compound, space group, method, remark, volume per atom [Å³/atom], experimental value
In3GaO6, R3, MACE-MPA-0 (machine-learned potential), -, 12.3, -
BaSrZr2O6, #31, rigid-ion Morse (force field), -, 14.5, -
Ba, Fm-3m, PET-OMat-S (machine-learned potential), -, 65.4, "Ba (Im-3m): volume 62.50 Å³/atom (5 K, diffraction)"
ordered ZnTe0.75S0.25, #215, PBEsol, -, 25.4, -
TaFe, #221, EAM (force field), -, 13.8, -
MoWO5, #6, MACE-MPA-0 (machine-learned potential), -, 14.3, -
ordered Sn0.5Ge0.5O2, #14, PBE, -, 11.1, -
Na2ZnHgH6, #225, PBEsol, -, 10.9, -
BiSb5Te9, #8, r2SCAN+D3(BJ), -, 33.1, -
Ga2PAs, Cm, PBE, -, 22.3, -
Mn3Al, #225, PBE, "not the ground state; doubtful: the run may have ended in a false, metastable or unconverged electronic or spin state", 11.6, -
monoclinic arsenic telluride, -, r2SCAN+D3(BJ), -, 29.0, volume 28.25 Å³/atom (diffraction)